{"compound": "AlB₅N₃P₃", "space_group": "Cm", "method": "PET-OMAD-S+D3(BJ) (machine-learned potential)", "formation energy [eV per atom]": -0.4}
{"compound": "MgZnO2", "space_group": "Cm", "method": "PET-MAD-S 1.6 (machine-learned potential)", "volume [Å³ per atom]": 12}
{"compound": "ordered NiGe₀.₁₂₅Si₀.₈₇₅", "space_group": "Pm", "system": "-3% biaxial strain in the (100) plane", "method": "SevenNet-0 (machine-learned potential)", "energy relative to the unstrained cell [meV/atom]": 7.853, "mean in-plane stress, positive in tension [GPa]": -3.357}
{"compound": "fluorite CaF₂", "lab value": "density = 3.18 g/cm³ (natural), a = 5.46 Å (cubic)", "method": "DFT-PBE", "density [g/cm³]": 3.103, "mean distance to the nearest neighbour [Å]": 2.385, "lattice constant a [Å]": 5.508, "mean distance from the Ca site to its 8 nearest neighbours [Å]": 2.385}
{"compound": "stannite-type Cu₂Se₄SnZn", "system": "+0.8% biaxial strain in the (001) plane", "lab value": "unstrained Cu2Se4SnZn (I-4): band gap = 1.0 eV (direct)", "method": "DFT-r2SCAN", "theoretical band gap [eV]": 0.0}
{"compound": "CoFe", "space_group": "Pm3̄m", "system": "+1% uniaxial strain along [111]", "lab value": "unstrained Fe0.5Co0.5 (Pm-3m): saturation moment per atom = 2.42 μB (magnetization)", "method": "rSCAN", "net magnetic moment [μB per atom]": 2.4}
{"compound": "ordered CdS₀.₅Se₀.₅", "space_group": "P4/mmm", "system": "started as Pmm2", "method": "DFT-PBEsol", "formation energy [eV per atom]": -0.5}
{"compound": "Mo6SbS8", "space_group": "R-3", "system": "+3% biaxial strain in the (0001) plane", "method": "rev-vdW-DF2", "theoretical band gap [eV]": 0.0}